Simulation summary

Task: estimate the r2SCANh result for chalcopyrite AgInSe2 (I-42d) (on the r2SCAN+rVV10 structure).
Answer: calculated band gap 0.9 eV
Measurements on it find a band gap of 1.24 eV (chalcopyrite).

Task: estimate the LC-ωPBE result for Cs₂Hg₃I₈ (No. 8) (structure relaxed with r2SCAN+rVV10).
Answer: calculated band gap 7.3 eV

Task: estimate the DFT-PBE result for farringtonite (Mg₃(PO₄)₂).
Answer: calculated band gap 5.1 eV

Task: estimate the PBE0 result for cubic BAs (No. 216).
Answer: calculated band gap 2.5 eV
Measurements on it find a band gap of 1.82 eV (zincblende).

Task: estimate the HSEsol result for Tl6SI4 (P4/mnc).
Answer: calculated band gap 1.9 eV
In the lab, it shows a band gap of 2.1 eV.

Q: What does QSGW with the vertex give for rutile SnO₂ (No. 136) (geometry: r2SCAN)?
A: The calculated band gap is 4.1 eV.
Experimentally, SnO2 (P42/mnm) has a band gap of 3.62 eV (rutile, 298 K).

Task: estimate the evGW0 result for SbSBr (No. 62) (structure relaxed with r2SCAN+rVV10).
Answer: calculated band gap 2.8 eV
In the lab, SbSBr (Pnma) shows an optical gap of 2.22 eV (optical absorption).

Task: estimate the HSEsol result for rock-salt AgBr.
Answer: calculated band gap 1.9 eV
As measured, AgBr (Fm-3m) has a band gap of 2.68 eV (indirect).

Q: What does PBE0 give for layered LiVO₂ (No. 166)?
A: The calculated band gap is 3.2 eV.

Task: estimate the DFT-PBEsol result for Cu₂ZnSnS₄ (No. 82).
Answer: calculated band gap 0.1 eV

Q: What does HSE06, corrected for spin-orbit coupling give for ReCl₃ (No. 166) (remark: it relaxed far from the starting structure)?
A: The calculated band gap is 1.7 eV.

Q: What does HLE17 give for AgSbO3 (Fd-3m) (on the r2SCAN structure)?
A: The calculated band gap is 0.9 eV.
Measurements on it find a band gap of 2.3 eV (powder, spectroscopic ellipsometry).

Q: What does r2SCANh give for hexagonal YAlO3 (P63/mmc) (on the r2SCAN structure)?
A: The calculated band gap is 5.2 eV.

Task: estimate the DFT-HSE06 result for K₂Au₂SnS₄ (No. 2).
Answer: calculated band gap 2.8 eV
Measurements on it find a band gap of 2.75 eV (triclinic).

Q: What does evGW0 give for defect chalcopyrite CdGa₂S₄ (geometry: r2SCAN)?
A: The calculated band gap is 3.9 eV.
As measured, CdGa2S4 (I-4) has a band gap of 3.44 eV.

Q: What does HSE06 with spin-orbit coupling give for tetragonal LaOCl (No. 129) (geometry: r2SCAN)?
A: The calculated band gap is 5.6 eV.

Task: estimate the revPBE result for Sr₂Nb₂O₇ (No. 36).
Answer: calculated band gap 2.9 eV
Experimentally, it has a band gap of 4.0 eV (layered perovskite).

Q: What does rev-vdW-DF2 give for K₃B₆O₁₀Br (No. 160)?
A: The calculated band gap is 5.1 eV.

Task: estimate the an optimally tuned hybrid with spin-orbit coupling result for NaBa₂Cu₃S₅ (No. 12) (geometry: r2SCAN).
Answer: calculated band gap 1.9 eV

Task: estimate the r2SCAN-L result for tetragonal TlSe (No. 140).
Answer: calculated band gap 0.3 eV
Experiment gives TlSe (I4/mcm) a band gap of 0.75 eV (tetragonal).

Task: estimate the DD-RSH-CAM with spin-orbit coupling result for Pb₂O₃ (No. 14) (geometry: r2SCAN).
Answer: calculated band gap 2.4 eV

Task: estimate the DFT-HSE06 result for rock-salt BaS (Fm-3m).
Answer: calculated band gap 3.1 eV
When BaS (Fm-3m) is measured, the band gap is 3.78 eV.

Task: estimate the DFT-HSE06 result for Ba₂YInTe₅ (No. 36) (structure relaxed with r2SCAN+rVV10).
Answer: calculated band gap 1.4 eV
Experimentally, it has a band gap of 1.36 eV (powder, diffuse reflectance).

Q: What does B3LYP give for wurtzite CuH?
A: The calculated band gap is 1.9 eV.